{"formula": "Ga4N2PAs", "sg": "I-42m, No. 121", "xc": "r2SCAN+SOC", "calculated energy gap [eV]": 0.00}
{"formula": "BiRb2CsF6", "sg": "R3, No. 146", "xc": "HSE06", "calculated energy gap [eV]": 6.24}
{"formula": "CuV3", "sg": "Cmmm, No. 65", "xc": "HSEsol", "remark": "without LO-TO splitting", "highest Γ-point phonon frequency [cm⁻¹]": 260}
{"formula": "ScAg2Ga", "sg": "P4/mmm", "case": "on the lattice of ScPd2Ga", "xc": "HSE12", "calculated energy gap [eV]": 0.00}
{"formula": "SnMg2O4", "sg": "Cmc2_1, No. 36", "case": "at 5 GPa", "xc": "PBEsol", "ε_s": 14.9, "experiment": "SnMg2O4 (alloy, Fd-3m) at ambient pressure: static permittivity 7.6 (microwave cavity)"}
{"formula": "Y3Pt2NiGa3", "sg": "P-62m", "xc": "PET-OMat-S (machine-learned potential)", "Voigt–Reuss–Hill shear modulus [GPa]": 31.75, "Young's modulus E in the Hill approximation [GPa]": 85.99, "C11 [GPa]": 137.4, "C12 [GPa]": 63.33, "C13 [GPa]": 92.89, "C33 [GPa]": 113.5}
{"formula": "Fr3CsBr4Cl4", "sg": "Amm2", "xc": "r²SCAN", "formation energy per atom [eV per atom]": -1.57}
{"formula": "epsilon-TiO", "case": "-1.6% biaxial strain in the (10-10) plane", "xc": "PBEsol+DMFT", "largest persistent d-electron local moment in the paramagnet [μ_B]": 0.100, "largest instantaneous d-shell magnetic moment [μ_B]": 1.480, "mass enhancement m*/m": 1.206}
{"formula": "antiperovskite AlGd3C", "case": "-1.2% biaxial strain in the (001) plane", "xc": "LDA", "net magnetization [μ_B/atom]": 4.24}
{"formula": "AlGa3Sb3As", "sg": "Cm, No. 8", "xc": "LDA", "atomic volume [Å³ per atom]": 26.5}
{"formula": "PdIrBaO6", "sg": "P312, No. 149", "xc": "r²SCAN", "net magnetization [μ_B/atom]": 0.33}
{"formula": "Be2Si2PSb3", "sg": "C2, No. 5", "xc": "r²SCAN", "calculated energy gap [eV]": 0.76}